Calculated properties

With DFT (r2SCAN), we obtain for TaNb2MoCo2 (Fmm2) a lattice parameter a of 4.922 Å, a lattice parameter b of 8.561 Å, a length of lattice vector c of 8.522 Å, a volumetric mass density of 10.74 g/cm³ and an avg. NN distance rNN of 2.541 Å.

Calculations on Pb3MgS2Se2 (R-3m) with TASK yield a conduction-band effective mass of 0.30 m₀.

With DFT (r2SCAN), we obtain for LaZrGe (P4/nmm) an E_f of -0.73 eV per atom.

With TM, we obtain for K2PbSeTe (P2_1/m) an E_f of -0.83 eV per atom.

With SevenNet-0 (machine-learned potential), we obtain for LuScHf2Ge8 (Cm) an incompressibility of 81 GPa.

Experimentally, unstrained SiC (cubic, F-43m) has a smallest direct gap of 6.0 eV (300 K). With hybrid DFT (HSE06), we obtain for moissanite-6H (SiC) ((10-10) plane strained biaxially by +1%, remaining dimensions unchanged) a computed minimum direct energy gap of 4.129 eV.

With MACE-MPA-0 (machine-learned potential), we obtain for TaNb5AsBi5 (Imm2) an incompressibility of 122 GPa.

Calculations on Sn3Si4C3 (R3m) (+3% biaxial strain in the (0001) plane, other dimensions held) with r2SCAN+SOC (remark: doubtful) yield a density of electronic states g(E) within roughly 0.2 eV on either side of the Fermi level of 0.094 states/eV per atom and a strain energy Es of 19.04 meV atom⁻¹.

With DFT (r2SCAN), we obtain for ordered In0.2Al0.4Ga0.4As (Imm2) a V/N of 23.8 A^3/atom.

As measured, Sn3O4 (P21/c) has a band gap of 2.61 eV (nanostructure, diffuse reflectance). Calculations on Sn3O4 (P21/c) (+2% uniaxial strain along [001]) with DFT (r2SCAN) yield a computed band gap of 2.07 eV.

With hybrid DFT (HSE06), we obtain for CsRbIn2I6 (Cm) (on the lattice of CsRbIn2Br6) a computed minimum direct energy gap of 2.658 eV.

In experiments on FePd3 (Pm-3m), the ordered moment is 2.73 μB (AuCu3 type, for Fe, literature value, atomic order possibly incomplete). Calculations on L12 FePd3 with rev-vdW-DF2 yield a density of electronic states g(E) within roughly 0.2 eV on either side of the Fermi level of 1.027 states/eV per atom, a ⟨vF⟩ of 2.756 10⁵ m/s, a spin polarization ratio near the Fermi energy of -54.41 % and a largest single-site spin moment (m_max) of 3.235 μ_B.

With PET-OMat-S (machine-learned potential), we obtain for Pb3SnS4 (P4/mmm) an E_f of -0.52 eV per atom.

With hybrid DFT (HSE06), we obtain for OsRuFe2P8 (C2/m) (under uniaxial strain of +2% in the [001] direction, other dimensions fixed) (remark: without LO-TO splitting) a highest-frequency Γ mode without LO–TO splitting of 508 cm⁻¹.

With DFT (r2SCAN), we obtain for CuGaO2 (I-42d) a density of electronic states g(E) within roughly 0.2 eV on either side of the Fermi level of 0.520 states/eV per atom and an energy relative to the R-3m phase of 177.1 meV atom⁻¹.

Calculations on ordered AlTlTe0.5Se1.5 (P3m1) with HSEsol yield a density of electronic states g(E) within roughly 0.2 eV on either side of the Fermi level of 0.048 states/eV per atom.

With hybrid DFT (HSE06), we obtain for Rh3Zn2Sb (P-3m1) an incompressibility of 190 GPa.

Calculations on NaBr3 (P-1) with r2SCAN+SOC (remark: doubtful) yield a directional harmonic mean hole mass ⟨1/mh*⟩⁻¹ of 2.357 m₀.

Calculations on Pb5SnS5Te (P3m1) ((11-20) biaxial strain, ε = -2%) with optB88-vdW yield a density of electronic states g(E) within roughly 0.4 eV on either side of the Fermi level of 0.066 states/eV per atom.

Calculations on NbAl (C2/m) with SCAN+rVV10 yield a density of electronic states g(E) within roughly 0.4 eV on either side of the Fermi level of 0.447 states/eV per atom.

With HISS, we obtain for TiS (P63/mmc) (-2.4% biaxial strain in the (10-10) plane, other dimensions held) (remark: without LO-TO splitting) a highest-frequency Γ mode without LO–TO splitting of 397 cm⁻¹.

Calculations on FeB (P-6m2) ((11-20) biaxial strain, ε = +1.5%) with DFT (PBEsol) yield a lowest zone-center optical phonon frequency (negative if imaginary) of 557.7 cm⁻¹.

Calculations on SrPtGe2 (R-3m) with DFT (r2SCAN) yield a basal-plane ρe-ph at 300 K of 23.28 μΩ cm, a phonon contribution to the c-axis resistivity at 300 K of 40.22 μΩ cm, a λe-ph of 0.602 and an electron mean free path (EMFP) at 300 K of 7.946 nm.

With DFT (PBEsol), we obtain for Sr2CaMoO6 (C2/m) a static εr of 34.4.